According to r²SCAN, monoclinic Ga3AsP2O12 (#5) has a calculated E_g of 4.5 eV.
According to GGA-PBEsol, trigonal CdZnSSe (#156) (uniaxial [0001] strain of -2.4%) has a calculated E_g of 0.7 eV. When Cd0.5Zn0.5S0.5Se0.5 (wurtzite, P63mc) is measured, the band gap is 2.45 eV (film, 300 K, optical transmission).
According to HSE06@PBE, rhombohedral Cd2SnGeO6 (#146) has a calculated E_g of 2.5 eV.
According to GGA-PBEsol, epsilon-CoSi (+0.5% (001) biaxial strain) has a calculated E_g of 0.0 eV.
At the PW91 level, hexagonal ScCdGe (#186) shows a calculated E_g of 0.0 eV.
According to LAK, PtCoGeSi (Pmc21) has a calculated E_g of 0.0 eV.
According to AM05, monoclinic TaSbO5 (#6) (uniaxial [010] strain of +1.2%) has a calculated E_g of 0.9 eV.
At the HSE06@PBE level, HfZrGeSiO8 (I-4) (+0.8% biaxial strain in the (001) plane) shows a calculated E_g of 6.0 eV.
At the GW (G0W0@PBE) level, trigonal InGaAlAs3 (#156) shows a calculated E_g of 0.9 eV.
According to GGA-PBE, a 2D form of SnZrBi2Br2 has a calculated E_g of 0.0 eV.
At the GGA-PBE level, rhombohedral In4AlN5 (#166) shows a calculated E_g of 0.4 eV.
At the GGA-PBEsol level, Sn2Si3Ge5 (I-4m2) (-2.4% uniaxial strain along [110], other dimensions held) shows a calculated E_g of 0.0 eV.